First-principles data

Calculations on tetragonal In$_{2}$NP [P$\bar{4}$m2, tetragonal] with PBEsol yield a volume of 20.0 Å³/atom. With PBEsol, we obtain for rhombohedral LaNbC$_{2}$ [R$\bar{3}$m, rhombohedral] a volume of 14.2 Å³/atom. With GFN1-xTB (tight binding), we obtain for wurtzite InN (-2.4% biaxial strain in the (11-20) plane) a volume of 17.0 Å³/atom. Experimentally, unstrained InN (P63mc) has a volume of 15.39 Å³/atom (diffraction). With PBEsol, we obtain for SnSiGe2 [P3m1] (P3m1 order with 25% unlike pairs) a volume of 24.9 Å³/atom. With PBE+D3(BJ), we obtain for montroydite (HgO) a volume of 16.8 Å³/atom. In the lab, HgO (Pnma) shows a volume of 16.07 Å³/atom (diffraction). Calculations on hexagonal Ta$_{2}$NbWC$_{4}$ [P$\bar{6}$m2, hexagonal] (-2% biaxial strain in the (0001) plane) with PBEsol yield a volume of 10.7 Å³/atom. Calculations on orthorhombic In$_{3}$Sb [Pmm2, orthorhombic] (-3.6% biaxial strain in the (100) plane) with PBE yield a volume of 27.0 Å³/atom. With PBEsol, we obtain for tetragonal Ca$_{2}$TiVO$_{6}$ [P4/mmm, tetragonal] (at 1.5 GPa) a volume of 10.9 Å³/atom. With r²SCAN+rVV10, we obtain for 1T-TaSe$_{2}$ (+2% biaxial strain in the (0001) plane) a volume of 22.9 Å³/atom. Experiment gives unstrained TaSe2 (P63/mmc) a volume of 21.58 Å³/atom (diffraction). With PBE, we obtain for rhombohedral perovskite KNbO$_{3}$ (started as Cc) a volume of 13.4 Å³/atom. In the lab, KNbO3 (P4mm) shows a volume of 12.98 Å³/atom (diffraction). Calculations on PdPb2 [I4/mcm] with PET-OMat-S (machine-learned potential) yield a volume of 24.5 Å³/atom. As measured, it has a volume of 22.95 Å³/atom (diffraction). With PBE+U, we obtain for orthorhombic Li$_{2}$MnVF$_{7}$ [Imma, orthorhombic] a volume of 13.1 Å³/atom. Calculations on rhombohedral LiSbTe$_{2}$ [R$\bar{3}$m, rhombohedral] (-3% biaxial strain in the (0001) plane) with vdW-DF-cx yield a volume of 26.7 Å³/atom. Calculations on tetragonal CoPdGeSi [P4mm, tetragonal] with LDA yield a volume of 12.9 Å³/atom. With PBEsol, we obtain for tetragonal ordered AlAs$_{0.5}$Sb$_{0.5}$ [P$\bar{4}$m2, tetragonal] (P-4m2 order) a volume of 26.0 Å³/atom. Calculations on orthorhombic PdNiSn$_{2}$ [Pmn2$_{1}$, orthorhombic] with PBEsol yield a volume of 17.7 Å³/atom.